Computed values

Sr2SiGeO6 [Pmma] (2 + 2 superlattice) was studied in BEEF-vdW, where its volume equals 10.8 Å³ per atom.
Within DFT-PBEsol, Ba3Sr3Sn2O2 (barium strontium tin oxide) [R-3m] (2:2 superlattice) is found to have a volume of 28.9 Å³ per atom.
Within DFT-PBEsol, Y2Co3RuSi2Ge2 [Pm] (2 + 2 superlattice) (remark: doubtful) is found to have a net magnetic moment of 0.04 μB per atom.
Within MACE-MPA-0+D3(BJ) (machine-learned potential), ordered In0.5Ga0.5P [P3m1] (3:3 superlattice) is found to have a bulk modulus of 74 GPa.
Within DFT (LDA), Pd2Pt2SiGe [P3m1] (1 + 1 superlattice) is found to have a density of states within about 0.4 eV of the Fermi level of 0.311 states/eV per atom.
Within SevenNet-0 (machine-learned potential), the W-Ni-Rh compound WNiRh [C2/m] (2:2 superlattice) is found to have a volume of 13.8 Å³ per atom.
Within DFT-PBEsol, Co2AgSn [P4/mmm] is found to have a density of 10.27 g/cm³, a mean distance to the nearest neighbour of 2.647 Å, a lattice constant a of 4.028 Å, a lattice constant c of 3.434 Å and a mean distance from Sn to its 12 nearest neighbours of 2.714 Å.
Cu4Ge2Se3S3 [Pmm2] (1 + 1 superlattice) was studied in DFT-HSE06 (remark: doubtful: it includes the strain energy of another functional's geometry), where its formation energy equals -0.37 eV per atom.
La2Ir3NiP4 (lanthanum iridium nickel phosphide) [P-4m2] was studied in DFT-PBEsol, where its calculated band gap equals 0.00 eV.
Within LDA (VWN), the Mo-Ni compound MoNi3 [P4/mmm] (remark: doubtful) is found to have a largest spin moment on one atom of 0.000 μB.
Within DFT-PBEsol, InCrFBr2 [P4/mmm] is found to have a density of states within about 0.4 eV of the Fermi level of 0.174 states/eV per atom, a spin polarisation near the Fermi level of 97.54 %, a shear modulus (Hill average) of 21.63 GPa, a Young's modulus (Hill average) of 56.38 GPa, an elastic constant C11 of 79.54 GPa and an elastic constant C12 of 23.22 GPa.
Within MACE-MPA-0 (machine-learned potential), La2FeIrPd2Sb4 [P21/m] (2:2 superlattice) is found to have a bulk modulus of 98 GPa.
the Mg-Ni-Pd-Al compound Mg4NiPdAl2 [P-3m1] (2:2 superlattice) was studied in DFT-PBEsol (remark: doubtful: the k-mesh, or the interpolation on it, may be too coarse), where its density of states within about 0.4 eV of the Fermi level equals 0.335 states/eV per atom.
the Ba-Co-Pb compound BaCo3Pb2 [P6/mmm] was studied in LDA (VWN) (remark: doubtful), where its spin polarisation near the Fermi level equals -15.50 % and its largest spin moment on one atom equals 0.157 μB.
the Zr-Ga-Sn compound ZrGaSn2 [I4/mmm] was studied in DFT (LDA), where its density of states within about 0.4 eV of the Fermi level equals 0.643 states/eV per atom.
Sr2H2O2ClBr [P3m1] was studied in DFT-r2SCAN, where its onset of strong absorption (10 per μm) equals 6.270 eV, its reflectance at 589 nm equals 7.113 %, its refractive index at 589 nm equals 1.727, its extinction coefficient at 589 nm equals 0.000, its refractive index at 193 nm equals 2.220 and its extinction coefficient at 193 nm equals 0.194.
Within MACE-MPA-0 (machine-learned potential), Hf8VMo [P2/m] (1 + 1 superlattice) is found to have a bulk modulus of 113 GPa.
the Y-Ni-In compound YNi2In [Pmma] was studied in DFT-r2SCAN, where its density of states within about 0.4 eV of the Fermi level equals 0.671 states/eV per atom, its shear modulus (Hill average) equals 48.31 GPa, its Young's modulus (Hill average) equals 124.6 GPa, its Poisson's ratio (Hill average) equals 0.289, its longitudinal speed of sound in a polycrystal equals 4.644 km/s and its transverse speed of sound in a polycrystal equals 2.528 km/s.
Within DFT-r2SCAN, NbAs2 (niobium arsenide) [C2/m] is found to have a mean distance from Nb to its 11 nearest neighbours of 2.868 Å.
Within DFT-PBEsol, ZrSnSe2S2 [P-4] (2:2 superlattice) is found to have a mean electron effective mass of 0.67 electron masses.
FeRhPt [I4mm] was studied in DFT-PBEsol (remark: not the ground state), where its lattice constant a equals 2.688 Å, its lattice constant c equals 11.06 Å, its density equals 14.70 g/cm³, its mean distance to the nearest neighbour equals 2.580 Å and its mean distance from Rh to its 12 nearest neighbours equals 2.670 Å.
CaIrO3 [Cmcm] was studied in OFR2, where its net magnetic moment equals 0.16 μB per atom. Experimentally, it has a saturation moment per atom of 0.008 μB (polycrystal, 5 K, SQUID magnetometry).
Within DFT-PBEsol, Cs2Al2BiAsH2 [P3m1] (1:1 superlattice) is found to have a bulk modulus of 29 GPa.
the Ir-Pt-Co-Ni compound Ir3PtCoNi [Pm] (1:1 superlattice) was studied in DFT-HSE06 (remark: doubtful: the cells may be in different spin or electronic states, so their differences needn't come from the stated change), where its net magnetic moment equals 0.57 μB per atom.
the La-Au-In compound LaAu4In [F-43m] was studied in DFT-PBEsol, where its shear modulus (Hill average) equals 24.42 GPa, its Young's modulus (Hill average) equals 68.48 GPa, its elastic constant C11 equals 131.9 GPa, its elastic constant C12 equals 109.5 GPa, its elastic constant C44 equals 40.80 GPa and its highest zone-centre vibration of the computed cell equals 197.3 cm⁻¹.
Within DFT-PBEsol, Mn2Co2SiGe [P-6m2] (1:1 superlattice) is found to have a density of 8.045 g/cm³, a mean distance to the nearest neighbour of 2.341 Å, a lattice constant a of 3.971 Å, a lattice constant c of 4.966 Å, a mean distance from Ge to its 11 nearest neighbours of 2.505 Å and a mean distance from Si to its 11 nearest neighbours of 2.493 Å.
Within PET-MAD-S 1.6 (machine-learned potential), the Zr-Ta-V compound ZrTaV4 [F-43m] (1:1 superlattice) is found to have a bulk modulus of 132 GPa.
Within LAK, scheelite ZrGeO4 is found to have a volume of 10.8 Å³ per atom. Measurements on it find a volume of 10.41 Å³/atom (diffraction).
Within DFT-r2SCAN, V6PdPt [Pm-3] (1 + 1 superlattice) is found to have a formation energy of -0.31 eV per atom.
Cr3Mo3Si2 (chromium molybdenum silicide) [R32] (1:1 superlattice) was studied in DFT-HSE06, where its density of states within about 0.4 eV of the Fermi level equals 0.420 states/eV per atom.
the Zr-Pd-Zn compound ZrPd2Zn [P63/mmc] was studied in DFT-r2SCAN, where its density of states within about 0.4 eV of the Fermi level equals 0.527 states/eV per atom.
Within DFT-HSE06, Cu3FeSe2S2 [P-42m] (2 + 2 superlattice) is found to have a formation energy of -0.29 eV per atom.